Q: What does r2SCAN+rVV10 give for tetragonal CuBaSF (space group P4/nmm, No. 129)?
A: The V/N is 19 Å³ per atom.

When ZnTe (F-43m) is measured, the volume is 28.08 Å³/atom (diffraction).
Q: What does B3LYP give for cubic ZnTe?
A: The V/N is 31 Å³ per atom.

Experimentally, EuSe (Fm-3m) has a volume of 29.66 Å³/atom (diffraction).
Task: estimate the PBE0 result for rocksalt EuSe.
Answer: V/N 30 Å³ per atom

In experiments on Cu2MnIn (Fm-3m), the volume is 15.02 Å³/atom (diffraction).
Q: What does PBE+D3 give for Cu2MnIn (space group Fm-3m)?
A: The V/N is 14 Å³ per atom.

Experimentally, AuLaSb2 (P4/nmm) has a volume of 25.66 Å³/atom (diffraction).
Task: estimate the MS2 result for tetragonal AuLaSb2 (space group P4/nmm, No. 129).
Answer: V/N 26 Å³ per atom

Q: What does DFT (PBE) give for gamma-Ge3N4?
A: The V/N is 10 Å³ per atom.

As measured, Ga2O3 (C2/m) has a volume of 10.44 Å³/atom (273 K, diffraction).
Task: estimate the MS2 result for monoclinic Ga2O3.
Answer: V/N 11 Å³ per atom

Measurements on CeRh3 (Pm-3m) find a volume of 16.28 Å³/atom (diffraction).
Task: estimate the BEEF-vdW result for CeRh3 (space group Pm-3m).
Answer: V/N 17 Å³ per atom

In the lab, Cs3Sb2Cl9 (P321) shows a volume of 33.68 Å³/atom (diffraction).
Q: What does DFT (PBE) give for α-Cs3Sb2Cl9 (space group P321, No. 150)?
A: The V/N is 36 Å³ per atom.

In the lab, FeTmO3 (Pnma) shows a volume of 11.10 Å³/atom (diffraction).
Q: What does r2SCAN+D4 give for orthorhombic perovskite FeTmO3?
A: The V/N is 11 Å³ per atom.

Experiment gives Bi2Te3 (R-3m) a volume of 33.87 Å³/atom (diffraction).
Q: What does PBE0 give for rhombohedral Bi2Te3 (space group R-3m)?
A: The V/N is 36 Å³ per atom.

Q: What does BEEF-vdW give for barite-type PbSO4?
A: The V/N is 14 Å³ per atom.